Computed values

LaCuOS (space group #129) / DFT (PBEsol) (remark: without LO-TO splitting) / highest-frequency Γ mode without LO–TO splitting 464 cm⁻¹
ordered Sn₀.₅Ge₀.₅Se₂ (space group #65) / r2SCAN meta-GGA (remark: without LO-TO splitting) / highest-frequency Γ mode without LO–TO splitting 224 cm⁻¹
InSb₂Te (space group #2) / DFT (PBEsol) (remark: without LO-TO splitting) / highest-frequency Γ mode without LO–TO splitting 153 cm⁻¹
Mn₂CoZn (space group #99), at a pressure of 2.5 GPa / DFT (PBEsol) (remark: doubtful; without LO-TO splitting) / highest-frequency Γ mode without LO–TO splitting 278 cm⁻¹
ordered Si₀.₂₅Ge₀.₇₅ (space group #160), +1.5% (0001) biaxial strain / GFN1-xTB (tight binding) (remark: without LO-TO splitting) / highest-frequency Γ mode without LO–TO splitting 316 cm⁻¹
CdAs2O6 (space group P-31m) / DFT (PBEsol) (remark: without LO-TO splitting) / highest-frequency Γ mode without LO–TO splitting 720 cm⁻¹
full-Heusler TiNi₂Sn / DFT-LDA (remark: without LO-TO splitting) / highest-frequency Γ mode without LO–TO splitting 219 cm⁻¹
SrPbV2O8 (space group P-3), on the lattice of SrGeV2O8 / r2SCAN meta-GGA (remark: without LO-TO splitting) / highest-frequency Γ mode without LO–TO splitting 997 cm⁻¹
ordered In₀.₅Ga₀.₅Te (space group #156), -1.2% (0001) biaxial strain / rVV10 (remark: without LO-TO splitting) / highest-frequency Γ mode without LO–TO splitting 232 cm⁻¹
RbIO3 (space group R3m), on the lattice of CsIO3 / r2SCAN meta-GGA (remark: without LO-TO splitting) / highest-frequency Γ mode without LO–TO splitting 764 cm⁻¹
Ta6PtSn (space group Pm-3) / SevenNet-0 (machine-learned potential) (remark: without LO-TO splitting) / highest-frequency Γ mode without LO–TO splitting 175 cm⁻¹
Co₂Fe₃ (space group #12), +2.4% (001) biaxial strain / PET-OMat-S (machine-learned potential) (remark: without LO-TO splitting) / highest-frequency Γ mode without LO–TO splitting 259 cm⁻¹
BCl (space group P42/nmc), at 0.5 GPa / HSE06+D3 (remark: without LO-TO splitting) / highest-frequency Γ mode without LO–TO splitting 1395 cm⁻¹; vs experiment: BCl (P42/nmc) at ambient pressure: highest zone-centre phonon = 1302 cm⁻¹ (Raman and infrared spectroscopy)
CsZn2GaSe4 (space group I222) / r2SCAN meta-GGA (remark: without LO-TO splitting) / highest-frequency Γ mode without LO–TO splitting 342 cm⁻¹
In3Al3NP5 (space group P3m1), at 1.5 GPa / PET-OMat-S (machine-learned potential) (remark: without LO-TO splitting) / highest-frequency Γ mode without LO–TO splitting 506 cm⁻¹
ordered Sc₀.₂In₀.₆Ga₀.₂N (space group #160), -1.5% (0001) biaxial strain / HSE06 hybrid DFT (remark: without LO-TO splitting) / highest-frequency Γ mode without LO–TO splitting 714 cm⁻¹
MgIn₂GeN₄ (space group #121), -1.5% equibiaxial strain in (100), other strain components zero / r2SCAN meta-GGA (remark: without LO-TO splitting) / highest-frequency Γ mode without LO–TO splitting 720 cm⁻¹
BaSr2ZnSi2O8 (space group P-3m1) / rigid-ion Morse (force field) (remark: without LO-TO splitting) / highest-frequency Γ mode without LO–TO splitting 934 cm⁻¹
Cd₅HgSTe₅ (space group #156) / PET-OMat-S (machine-learned potential) (remark: without LO-TO splitting) / highest-frequency Γ mode without LO–TO splitting 251 cm⁻¹
HgTe (space group #136), +0.5% (001) biaxial strain / Stillinger-Weber (force field) (remark: without LO-TO splitting) / highest-frequency Γ mode without LO–TO splitting 202 cm⁻¹; vs experiment: HgTe (zinc blende, F-43m): highest zone-centre phonon = 116 cm⁻¹ (film, 1.5 K, resonant Raman scattering)
Cs2LiInCl6 (space group P-3m1), +1.5% uniaxial strain along [1-100] / DFT (PBEsol) (remark: without LO-TO splitting) / highest-frequency Γ mode without LO–TO splitting 341 cm⁻¹; vs experiment: unstrained Cs2LiInCl6 (R-3m): highest zone-centre phonon = 321 cm⁻¹ (powder, Raman)
V₅Pd (space group #123) / DFT (PBEsol) (remark: without LO-TO splitting) / highest-frequency Γ mode without LO–TO splitting 301 cm⁻¹
ordered Cd₀.₂₅Mg₀.₇₅Se₀.₂₅Te₀.₇₅ (space group #38) / PBEsol+D3(BJ) (remark: without LO-TO splitting) / highest-frequency Γ mode without LO–TO splitting 296 cm⁻¹
CdPbBi₂ (space group #122) / PET-OMAD-S (machine-learned potential) (remark: without LO-TO splitting) / highest-frequency Γ mode without LO–TO splitting 136 cm⁻¹
CuHg₂InSe₄ (space group #8) / r2SCAN meta-GGA (remark: without LO-TO splitting) / highest-frequency Γ mode without LO–TO splitting 202 cm⁻¹
HfTa2O7 (space group Pa-3) / r2SCAN meta-GGA (remark: without LO-TO splitting) / highest-frequency Γ mode without LO–TO splitting 1017 cm⁻¹
ordered InAs₀.₈Sb₀.₂ (space group #119) / GFN1-xTB (tight binding) (remark: without LO-TO splitting) / highest-frequency Γ mode without LO–TO splitting 233 cm⁻¹
VMoSb4 (space group Cm) / PET-OMAD-S (machine-learned potential) (remark: without LO-TO splitting) / highest-frequency Γ mode without LO–TO splitting 276 cm⁻¹
ordered RbSbS₀.₅TeSe₀.₅ (space group #1) / r2SCAN meta-GGA (remark: without LO-TO splitting) / highest-frequency Γ mode without LO–TO splitting 333 cm⁻¹
HgCd3S2Te2 (space group P3m1) / SG4 (remark: without LO-TO splitting) / highest-frequency Γ mode without LO–TO splitting 274 cm⁻¹
Pt₃SeS₅ (space group #156) / r2SCAN+D3(BJ) (remark: without LO-TO splitting) / highest-frequency Γ mode without LO–TO splitting 343 cm⁻¹
Ti₃Ni (space group #123) / MACE-MPA-0 (machine-learned potential) (remark: without LO-TO splitting) / highest-frequency Γ mode without LO–TO splitting 259 cm⁻¹